{"compound": "Si3CGe2", "space_group": "Cm", "system": "Al substituting for Si (site 2 of 6), 1 in 18", "method": "PBE", "density of states within about 0.4 eV of the Fermi level [states/eV per atom]": 0.090}
{"compound": "Mo4SSeTe6", "space_group": "P3m1", "system": "neutral Mo vacancy (site 2 of 4), 36-atom cell, from the pure elements", "method": "r2SCAN+rVV10", "formation energy [eV]": 3.57}
{"compound": "HfTiGe2Si2", "space_group": "F222", "system": "(110)-oriented surface, 4.4 Å thick film", "method": "AM05", "work function [eV]": 4.42}
{"compound": "ordered AlSe0.5S0.5", "space_group": "R3m", "method": "PBE+D3", "remark": "doubtful: it includes the strain energy of another functional's geometry", "formation energy [eV/atom]": -0.84}
{"compound": "ordered InP0.5Sb0.5", "system": "thin film exposing the (11-20) face, approx. thickness: 9 Å, orientation: {110} (parent cubic basis), substitution: Bi for outermost Sb", "method": "PBE", "electron affinity [eV]": 3.82}
{"compound": "In3NAs2", "space_group": "Imm2", "system": "(100)-oriented surface, 4.0 Å thick film", "method": "PET-OMAD-S (machine-learned potential)", "surface energy [J/m2]": 0.48}
{"compound": "ScSbSe2Te", "space_group": "R3m", "method": "MACE-MPA-0+D3(BJ) (machine-learned potential)", "remark": "without LO-TO splitting", "highest zone-center phonon [cm-1]": 265}
{"compound": "orthorhombic cesium lead tribromide", "system": "(010)-oriented surface, 4.5 Å thick film", "method": "PBE", "remark": "doubtful: it includes the strain energy of another functional's geometry", "surface energy [J/m2]": 0.11}
{"compound": "Ga6P5As", "space_group": "P3m1", "system": "neutral P vacancy (site 3 of 5), 36-atom cell", "method": "MS2", "remark": "doubtful", "net spin moment of the cell [μB]": 0.500, "largest spin moment on one atom [μB]": 0.046}
{"compound": "GeSi2", "space_group": "P3m1", "system": "P_Si (site 7 of 8), 12.5% P doping", "method": "PBEsol", "remark": "doubtful", "net spin moment of the cell [μB]": 0.168, "largest spin moment on one atom [μB]": 0.025}
{"compound": "ReSSe", "space_group": "P-3m1", "method": "PBE+D3(BJ)", "density of states within about 0.2 eV of the Fermi level [states/eV per atom]": 0.640}
{"compound": "Ti4CrFe2Ni", "space_group": "R3m", "system": "(11-20)-oriented surface, 8.5 Å thick film", "method": "r2SCAN+rVV10", "remark": "doubtful", "work function [eV]": 4.57}
{"compound": "aluminum nitride", "space_group": "Fm-3m", "system": "Sn_Al, site fraction 1/16", "method": "PBE", "lattice constant a [Å]": 4.140, "mean distance from the doped site to its 6 nearest neighbours [Å]": 2.212, "change in volume per atom [%]": 5.474}
{"compound": "TaNb3N4", "space_group": "P-6m2", "system": "S substituting for N (next to 6 Nb), 1 in 16", "method": "PBEsol", "lattice constant a [Å]": 2.957, "lattice constant c [Å]": 11.55, "mean distance from the doped site to its 6 nearest neighbours [Å]": 2.326, "change in volume per atom [%]": 2.643}
{"compound": "anatase hafnia", "space_group": "I41/amd", "system": "(100)-oriented surface, 6.0 Å thick film", "method": "HSE06@PBE", "calculated band gap [eV]": 5.89, "lab value": "bulk HfO2 (phase not stated): band gap = 5.68 eV"}
{"compound": "NbTiO4", "space_group": "Cmmm", "system": "(100)-oriented surface, 10.0 Å thick film", "method": "PET-MAD-S 1.6 (machine-learned potential)", "surface energy [J/m2]": 0.97}
{"compound": "yttrium niobate", "space_group": "P2/c", "system": "Lu_Y, site fraction 1/4", "method": "PBEsol", "calculated widest gap near the Fermi level [eV]": 3.375, "calculated gap between filled and empty levels [eV]": 3.375, "lab value": "undoped YNbO4 (monoclinic fergusonite, C2/c): band gap = 4.55 eV (powder, UV-vis diffuse reflectance)"}
{"compound": "Ru2NbVO8", "space_group": "Immm", "method": "PBEsol", "calculated band gap [eV]": 0.00}
{"compound": "boron nitride", "system": "isolated sheet", "method": "LDA", "electron affinity [eV]": 1.69}
{"compound": "W2SnMoS8", "space_group": "Pmm2", "method": "GFN1-xTB (tight binding)", "density of states within about 0.4 eV of the Fermi level [states/eV per atom]": 0.194}
{"compound": "rock-salt lead(II) selenide", "method": "PBE", "calculated band gap [eV]": 0.55, "lab value": "band gap = 0.27 eV (approximate)"}
{"compound": "Sc2AlIn3N6", "space_group": "Cm", "method": "PET-MAD-S 1.6+D3(BJ) (machine-learned potential)", "bulk modulus [GPa]": 150}
{"compound": "TiHfZrNbO8", "space_group": "Pmmm", "method": "PBE", "remark": "doubtful: it includes the strain energy of another functional's geometry", "formation energy [eV/atom]": -3.07}
{"compound": "orthorhombic perovskite calcium ruthenium trioxide", "system": "(100)-oriented surface, 11.1 Å thick film", "method": "PBEsol", "work function [eV]": 4.60}